Hf₂MoWO₁₀ (Cm), neutral oxygen vacancy (site 7 of 8), 28-atom cell, from the pure elements by DFT (r2SCAN) (remark: doubtful: it includes the strain energy of another functional's geometry) → formation energy 3.42 eV
KNa2SbS4 (I-42m) by PBE+D4 → formation energy -0.86 eV/atom
BaSr2Hg3 (P-3m1) by PBEsol+D3(BJ) → formation energy -0.60 eV/atom
MoO3 (Pm-3m), neutral Cu interstitial, 32-atom cell by DFT (PBEsol) → density of states within about 0.4 eV of the Fermi level 0.255 states/eV per atom
MgCdSn₂O₆ (R3), aluminum replacing cadmium, 1 in 4 by PET-OMat-S+D3(BJ) (machine-learned potential) → substitution energy -2.88 eV
CdZnTe₂ (I4̄2d), (110) facet, 8.9 Å film by DFT (PBEsol) → mean distance to the nearest neighbour 2.645 Å, distance between the film's outermost nuclei 7.340 Å, shortest distance between two atoms 2.580 Å
CdZnSeTe (R3m), (112̄0) facet, 8.8 Å film by HSE06@PBE → calculated smallest direct gap 2.193 eV
SnGeSeTe (P2₁/m), freestanding sheet, 2 layers by rev-vdW-DF2 (remark: doubtful) → cleavage energy 0.48 J/m2
GeSiO4 (P-421m), (100) surface, 8.7 Å film by PBE+D3(BJ) → electron affinity 5.48 eV
Ru₂FePb (Fm3̄m), (110) facet, 11.0 Å film by DFT (r2SCAN) → net magnetic moment 1.20 μB/atom
monoclinic InSe (C2/m), sheet, 2 layers by HSE06@PBE → calculated band gap 2.10 eV; vs measured: InSe (gamma, layered, R3m): optical gap = 1.9 eV (few layers, 2 layers, photoluminescence)
HfSeTe (P3m1), sheet, 2 layers by PBE+D3(BJ) (remark: doubtful) → work function 4.84 eV
Ga₂S₂Se (Cc), (010) facet, 9.8 Å film by rev-vdW-DF2 → ionization energy 6.08 eV
Hf₃TaS₃Se₅, chlorine replacing sulfur (site 3 of 3) in a sheet, 11.1% Cl by DFT (LDA) (remark: doubtful: the cells may differ in a second way, such as a distortion that only some of them made, so their differences needn't come from the stated change) → work function 5.33 eV
WMo3S8 (Pmm2) by PW91 (remark: doubtful: it includes the strain energy of another functional's geometry) → formation energy -0.89 eV/atom
PtNiAl2 (I4/mmm), (100) surface, 4.1 Å film by DFT (r2SCAN) → surface energy 1.60 J/m2
Zr₃C₂N (Immm) by rev-vdW-DF2 (remark: doubtful: it includes the strain energy of another functional's geometry) → formation energy -1.39 eV/atom
TaNbSe₈ (P422) by DFT (PBEsol) → volume 22.0 Å³/atom
TiS₂ (titanium(IV) sulfide) (P3̄m1), freestanding sheet, 1 layer by PBE+D3(BJ) → mean distance to the nearest neighbour 2.417 Å, height between the outermost atoms 2.870 Å, lattice constant a 3.369 Å
Ti₄HgPbC₂ (P6̄m2), neutral carbon vacancy, 32-atom cell by DFT (r2SCAN) → density of states within about 0.4 eV of the Fermi level 0.516 states/eV per atom
Ga₃P₂As (I4̄m2), (100) facet, 3.9 Å film by HSE06@PBE → electron affinity 3.23 eV
SnSi₂Ge₃ (Cm) by PET-OMat-S (machine-learned potential) (remark: without LO-TO splitting) → highest zone-center phonon frequency 443 cm-1
CoNiSi₂ (Pmn2₁), (100) facet, 7.8 Å film by DFT (PBEsol) → density of states within about 0.2 eV of the Fermi level 0.486 states/eV per atom
vacancy-ordered double perovskite cesium hexaiodostannate(IV), (111) facet, 20.9 Å film by DFT (PBE) → surface energy 0.04 J/m2